{"compound": "D022 TiAl3", "space_group": "I4/mmm", "system": "at 6 GPa", "method": "GGA-PBEsol", "remark": "without LO-TO splitting", "highest Γ-point phonon frequency [1/cm]": 375}
{"compound": "tetragonal Ta2CuAl", "space_group": "P4/mmm", "method": "GGA-PBEsol", "ρ_calc [g/cc]": 12.16, "avg. NN distance rNN [Å]": 2.746, "unit-cell edge length a [Å]": 2.788, "c [Å]": 7.952, "Ta-site bond length averaged over the 12 nearest neighbours [Å]": 2.796}
{"compound": "cubic LuIn3", "space_group": "Pm-3m", "method": "SCAN", "average DOS within approximately ±0.2 eV of the Fermi level [states/eV per atom]": 0.397}
{"compound": "perovskite potassium magnesium hydride", "system": "-1.5% uniaxial strain along [111]", "method": "HSE06 hybrid DFT", "calculated band gap [eV]": 3.66}
{"compound": "zinc(II) selenide (ZnSe)", "system": "+1% uniaxial strain along [111]", "observed": "unstrained ZnSe (F-43m): volume = 22.76 Å³/atom (diffraction)", "method": "r2SCAN meta-GGA", "mean atomic volume [Å3/atom]": 22.8}
{"compound": "CsCl-type LuAu", "system": "-1.5% biaxial strain in the (001) plane", "method": "r2SCAN meta-GGA", "remark": "doubtful", "strain energy per atom [meV atom⁻¹]": 4.577}
{"compound": "ScGaAl2N4", "space_group": "P-42m", "system": "+2.4% biaxial strain in the (001) plane", "method": "GGA-PBEsol", "compression modulus [GPa]": 169}
{"compound": "hexagonal TaZr2NbN4", "space_group": "P-6m2", "method": "GGA-PBEsol", "average DOS within approximately ±0.2 eV of the Fermi level [states/eV per atom]": 0.370, "Voigt–Reuss–Hill shear modulus [GPa]": 173.2, "E_VRH [GPa]": 436.8, "stiffness matrix element C11 [GPa]": 552.0, "stiffness matrix element C12 [GPa]": 184.3, "stiffness matrix element C13 [GPa]": 167.9}
{"compound": "B2 WMo", "method": "GGA-PBEsol", "stiffness matrix element C44 [GPa]": 128.8, "Poisson's ratio (Voigt–Reuss–Hill average)": 0.297, "longitudinal sound velocity vl (polycrystalline) [km s⁻¹]": 5.748, "speed of sound (shear waves, polycrystal) [km s⁻¹]": 3.090, "Debye characteristic temperature from elastic data [K]": 411.7}
{"compound": "Ta2VCN2", "space_group": "P3m1", "method": "GGA-PBEsol", "stiffness matrix element C33 [GPa]": 836.4, "stiffness matrix element C44 [GPa]": 189.3, "direction-averaged ωp [eV]": 3.687, "ab-plane unscreened plasma frequency [eV]": 4.433, "ħω_p,c [eV]": 1.215, "(ρλ)_avg over directions [10⁻¹⁶ Ω m²]": 12.84}
{"compound": "monoclinic CdHgS2", "space_group": "Cm", "method": "PET-OMAD-S (machine-learned potential)", "Voigt–Reuss–Hill shear modulus [GPa]": 14.94, "E_VRH [GPa]": 41.36, "highest phonon frequency at q = 0 for the cell used in the calculation [1/cm]": 290.8, "enthalpy of mixing ΔH_mix from the P63mc end members CdS and HgS [meV atom⁻¹]": 2.732, "Poisson's ratio (Voigt–Reuss–Hill average)": 0.384, "longitudinal sound velocity vl (polycrystalline) [km s⁻¹]": 3.565}
{"compound": "hexagonal HfWAlC", "space_group": "P-6m2", "method": "revPBE", "average DOS within approximately ±0.2 eV of the Fermi level [states/eV per atom]": 0.540}
{"compound": "beta′-CuZn", "system": "at 12 GPa", "observed": "CuZn (Pm-3m) at ambient pressure: resistivity = 6 μΩ cm (298 K)", "method": "r2SCAN meta-GGA", "electrical resistivity at 300 K [micro-ohm cm]": 3.0}
{"compound": "rhombohedral magnesium germanium nitride (MgGeN2)", "space_group": "R-3m", "observed": "MgGeN2 (Pna21): band gap = 4.28 eV (film, optical transmittance)", "method": "PBE+D3(BJ)", "calculated direct band gap [eV]": 2.574}
{"compound": "elemental silver (Ag)", "system": "at 20 GPa", "observed": "Ag (Fm-3m) at ambient pressure: a = 4.08 Å (photographic X-ray diffraction), density = 10.5 g/cm³ (bulk)", "method": "GGA-PBEsol", "unit-cell edge length a [Å]": 3.896, "ρ_calc [g/cc]": 12.12, "avg. NN distance rNN [Å]": 2.755, "shortest bond length from Ag to its first coordination sphere [Å]": 2.755, "longest Ag–X distance (X = first-shell neighbor) [Å]": 2.755, "(V − V0)/V0 [%]": -11.25}
{"compound": "CsO3Cl", "space_group": "R3m", "method": "MS2", "CBM effective mass [m0]": 1.38}
{"compound": "KO3Br", "space_group": "R3m", "method": "PBEsol+D3(BJ)", "CBM effective mass [m0]": 0.56}
{"compound": "AlB2-type magnesium diboride", "space_group": "P6/mmm", "system": "-0.8% biaxial strain in the (11-20) plane", "observed": "MgB2 (P6/mmm): plasma energy = 6.3 eV (roughly, along c, from the spectral weight below 1.7 eV, at room temperature, by ellipsometry and reflectivity, on a single crystal)", "method": "r2SCAN meta-GGA", "average DOS within approximately ±0.2 eV of the Fermi level [states/eV per atom]": 0.218, "average electron speed at the Fermi level [10⁵ m/s]": 8.756, "direction-averaged ωp [eV]": 7.180, "(ρλ)_avg over directions [10⁻¹⁶ Ω m²]": 9.146, "strain energy per atom [meV atom⁻¹]": 1.489, "average in-plane stress (σxx + σyy)/2 (tensile > 0) [GPa]": -3.248}
{"compound": "tetragonal TaRe", "space_group": "P4/nmm", "method": "GGA-PBEsol", "calculated band gap [eV]": 0.00}
{"compound": "wurtzite zinc(II) sulfide", "space_group": "P63mc", "system": "+0.5% uniaxial strain along [0001]", "observed": "unstrained ZnS (F-43m): highest zone-centre phonon = 277.5 cm⁻¹ (16 K, Raman scattering)", "method": "GGA-PBEsol", "remark": "without LO-TO splitting", "highest Γ-point phonon frequency [1/cm]": 336}
{"compound": "wurtzite boron nitride", "system": "at 9 GPa", "observed": "BN (hexagonal (h-BN), P63/mmc): smallest direct gap = 6.45 eV (film, doped, 300 K, photocurrent excitation spectroscopy)", "method": "PBE0", "calculated direct band gap [eV]": 10.82}
{"compound": "cubic BeAu", "space_group": "Pm-3m", "observed": "BeAu (B20 (FeSi type), P213): Debye temperature = 295 K (calorimetric, low-temperature heat capacity)", "method": "PET-OMAD-S (machine-learned potential)", "longitudinal sound velocity vl (polycrystalline) [km s⁻¹]": 3.993, "speed of sound (shear waves, polycrystal) [km s⁻¹]": 1.873, "Debye characteristic temperature from elastic data [K]": 269.9}
{"compound": "tetragonal GaAl3As4", "space_group": "P-4m2", "method": "PET-OMAD-S (machine-learned potential)", "Voigt–Reuss–Hill shear modulus [GPa]": 36.53, "E_VRH [GPa]": 92.62, "stiffness matrix element C11 [GPa]": 123.2, "stiffness matrix element C12 [GPa]": 25.92, "stiffness matrix element C13 [GPa]": 50.28, "stiffness matrix element C33 [GPa]": 98.48}
{"compound": "tetragonal LaC2", "space_group": "I4/mmm", "system": "+2% uniaxial strain along [110]", "observed": "unstrained LaC2 (I4/mmm): volume = 16.95 Å³/atom (diffraction)", "method": "GGA-PBEsol", "mean atomic volume [Å3/atom]": 16.7}
{"compound": "tetragonal W2Ta", "space_group": "I4/mmm", "method": "r2SCAN meta-GGA", "average DOS within approximately ±0.2 eV of the Fermi level [states/eV per atom]": 0.393, "average electron speed at the Fermi level [10⁵ m/s]": 7.853, "direction-averaged ωp [eV]": 6.608, "ab-plane unscreened plasma frequency [eV]": 6.816, "ħω_p,c [eV]": 6.172, "(ρλ)_avg over directions [10⁻¹⁶ Ω m²]": 10.18}
{"compound": "delafossite copper scandium oxide", "space_group": "R-3m", "method": "GGA-PBEsol", "formation energy [eV atom⁻¹]": -2.43}
{"compound": "α-elemental gallium", "method": "GGA-PBEsol", "average DOS within approximately ±0.2 eV of the Fermi level [states/eV per atom]": 0.218, "average electron speed at the Fermi level [10⁵ m/s]": 7.838, "direction-averaged ωp [eV]": 6.240, "(ρλ)_avg over directions [10⁻¹⁶ Ω m²]": 15.74}
{"compound": "tetragonal TiWRuCu", "space_group": "P4mm", "method": "r2SCAN+SOC", "mean atomic volume [Å3/atom]": 14.3}
{"compound": "GaAlP2", "space_group": "P-4m2", "system": "+3.6% biaxial strain in the (110) plane", "method": "DFT-LDA", "CBM effective mass [m0]": 0.33}
{"compound": "trigonal TaNbCN", "space_group": "P3m1", "method": "MACE-MPA-0 (machine-learned potential)", "formation energy [eV atom⁻¹]": -0.67}
{"compound": "trigonal RuMo", "space_group": "P-3m1", "system": "on the lattice of RuIr", "method": "DFT-LDA", "average DOS within approximately ±0.2 eV of the Fermi level [states/eV per atom]": 0.868, "average electron speed at the Fermi level [10⁵ m/s]": 4.652}
{"compound": "antifluorite Na2S", "space_group": "Fm-3m", "system": "-1% biaxial strain in the (001) plane", "method": "HSE06@PBE", "calculated direct band gap [eV]": 3.538}